{"compound": "AuAg3Sn4", "space_group": "P2/m", "method": "GGA-PBE", "near-Fermi-level density of states (DOS, window half-width ≈ 0.2 eV) [states/eV per atom]": 0.358}
{"compound": "Ag2PdSn", "space_group": "Pm", "system": "-1% biaxial strain in the (100) plane", "method": "GGA-PBEsol", "near-Fermi-level density of states (DOS, window half-width ≈ 0.2 eV) [states/eV per atom]": 0.352, "energy relative to the unstrained structure [meV atom⁻¹]": 1.639, "average in-plane normal stress (+ tensile, − compressive) [GPa]": -1.620}
{"compound": "DyNbS4", "space_group": "I-4m2", "system": "at 3 GPa", "method": "GGA-PBEsol", "remark": "doubtful", "near-Fermi-level density of states (DOS, window half-width ≈ 0.2 eV) [states/eV per atom]": 1.611}
{"compound": "CsCl-type ScCd", "method": "SCAN", "near-Fermi-level density of states (DOS, window half-width ≈ 0.2 eV) [states/eV per atom]": 0.725, "average electron speed at the Fermi level [10⁵ m/s]": 4.691}
{"compound": "NiTe2", "space_group": "P63/mmc", "method": "revTPSS", "near-Fermi-level density of states (DOS, window half-width ≈ 0.2 eV) [states/eV per atom]": 0.499}
{"compound": "CrNbC2", "space_group": "R-3m", "method": "r²SCAN", "near-Fermi-level density of states (DOS, window half-width ≈ 0.2 eV) [states/eV per atom]": 0.388, "average electron speed at the Fermi level [10⁵ m/s]": 4.720, "spin polarization around the Fermi energy [%]": 26.75, "maximum spin magnetic moment on a single atom [Bohr magnetons]": 2.357}
{"compound": "Ti2NbVN4", "space_group": "R3m", "system": "-1.5% biaxial strain in the (10-10) plane", "method": "BLYP", "near-Fermi-level density of states (DOS, window half-width ≈ 0.2 eV) [states/eV per atom]": 0.501}
{"compound": "MoTe2", "system": "freestanding sheet, -1.6% biaxial strain in its plane", "method": "GGA-PBEsol", "near-Fermi-level density of states (DOS, window half-width ≈ 0.2 eV) [states/eV per atom]": 0.271, "energy relative to the unstrained structure [meV atom⁻¹]": 8.092, "mean normal membrane stress (tension positive) [N/m]": -2.223}
{"compound": "LiWO3", "space_group": "R-3c", "system": "on the lattice of LiOsO3", "method": "GGA-PBE", "near-Fermi-level density of states (DOS, window half-width ≈ 0.2 eV) [states/eV per atom]": 0.307}
{"compound": "WReO6", "space_group": "P4/mmm", "system": "+1.2% shear strain between [001] and [100]", "method": "rev-vdW-DF2", "near-Fermi-level density of states (DOS, window half-width ≈ 0.2 eV) [states/eV per atom]": 0.163, "energy relative to the unstrained structure [meV atom⁻¹]": 0.424, "stress in shear [GPa]": 0.828}
{"compound": "α′-Ag3In", "space_group": "Pm-3m", "method": "GGA-PBE", "near-Fermi-level density of states (DOS, window half-width ≈ 0.2 eV) [states/eV per atom]": 0.308, "average electron speed at the Fermi level [10⁵ m/s]": 12.23}
{"compound": "NbSnS2Se2", "space_group": "P3m1", "method": "r²SCAN", "near-Fermi-level density of states (DOS, window half-width ≈ 0.2 eV) [states/eV per atom]": 0.395}
{"compound": "ZrTiN2", "space_group": "P4/mmm", "method": "GGA-PBEsol", "near-Fermi-level density of states (DOS, window half-width ≈ 0.2 eV) [states/eV per atom]": 0.412, "average electron speed at the Fermi level [10⁵ m/s]": 7.320, "Voigt–Reuss–Hill shear modulus [GPa]": 176.7, "isotropic Young's modulus in the Voigt–Reuss–Hill (VRH) scheme [GPa]": 436.9, "c11 [GPa]": 497.5, "c12 [GPa]": 206.5}
{"compound": "TaTiGe2Si2", "space_group": "F222", "system": "on the lattice of ZrTiGe2Si2", "method": "GGA-PBE", "near-Fermi-level density of states (DOS, window half-width ≈ 0.2 eV) [states/eV per atom]": 0.344}
{"compound": "CaCu5-type LaCo5", "space_group": "P6/mmm", "experiment": "ordered moment = 1.76 μB (for Co, 293 K, time-of-flight neutron powder diffraction)", "method": "LDA", "near-Fermi-level density of states (DOS, window half-width ≈ 0.2 eV) [states/eV per atom]": 1.766, "spin polarization around the Fermi energy [%]": -76.58, "maximum spin magnetic moment on a single atom [Bohr magnetons]": 1.458}
{"compound": "NbVZn6", "space_group": "P4/mmm", "system": "+3% biaxial strain in the (001) plane", "method": "LDA", "near-Fermi-level density of states (DOS, window half-width ≈ 0.2 eV) [states/eV per atom]": 0.467}
{"compound": "CaAgGe", "space_group": "P-62m", "system": "+1% biaxial strain in the (0001) plane", "method": "GGA-PBEsol", "near-Fermi-level density of states (DOS, window half-width ≈ 0.2 eV) [states/eV per atom]": 0.543, "energy relative to the unstrained structure [meV atom⁻¹]": 1.276, "average in-plane normal stress (+ tensile, − compressive) [GPa]": 1.033}
{"compound": "W2Si", "space_group": "I4/mcm", "method": "revPBE", "near-Fermi-level density of states (DOS, window half-width ≈ 0.2 eV) [states/eV per atom]": 0.550}
{"compound": "γ′-Fe4N", "space_group": "Pm-3m", "experiment": "ordered moment = 2.98 μB (fcc, for Fe, 300 K, one of two Fe sublattices)", "method": "GGA-PBE", "near-Fermi-level density of states (DOS, window half-width ≈ 0.2 eV) [states/eV per atom]": 0.893, "spin polarization around the Fermi energy [%]": -59.57, "maximum spin magnetic moment on a single atom [Bohr magnetons]": 3.022}
{"compound": "hexagonal close-packed Ni", "system": "at 4.5 GPa", "experiment": "Ni (Fm-3m) at ambient pressure: ordered moment = 0.62 μB (for Ni, neutron scattering)", "method": "r²SCAN", "near-Fermi-level density of states (DOS, window half-width ≈ 0.2 eV) [states/eV per atom]": 1.567, "spin polarization around the Fermi energy [%]": -81.35, "maximum spin magnetic moment on a single atom [Bohr magnetons]": 0.771}
{"compound": "HfVO4", "space_group": "I-4m2", "method": "PBE+U", "near-Fermi-level density of states (DOS, window half-width ≈ 0.2 eV) [states/eV per atom]": 0.557, "spin polarization around the Fermi energy [%]": 100, "maximum spin magnetic moment on a single atom [Bohr magnetons]": 1.197}
{"compound": "RuFe", "space_group": "Cmmm", "method": "GGA-PBE", "near-Fermi-level density of states (DOS, window half-width ≈ 0.2 eV) [states/eV per atom]": 1.277, "average electron speed at the Fermi level [10⁵ m/s]": 3.623, "spin polarization around the Fermi energy [%]": 5.88, "maximum spin magnetic moment on a single atom [Bohr magnetons]": 2.652}
{"compound": "Mn4AuZn3", "space_group": "P4/mmm", "system": "-0.5% uniaxial strain along [100]", "method": "GGA-PBEsol", "near-Fermi-level density of states (DOS, window half-width ≈ 0.2 eV) [states/eV per atom]": 0.606, "spin polarization around the Fermi energy [%]": -33.78, "maximum spin magnetic moment on a single atom [Bohr magnetons]": 3.783}
{"compound": "HfTaNb2C4", "space_group": "Cmmm", "system": "at 3 GPa", "method": "r²SCAN", "near-Fermi-level density of states (DOS, window half-width ≈ 0.2 eV) [states/eV per atom]": 0.308}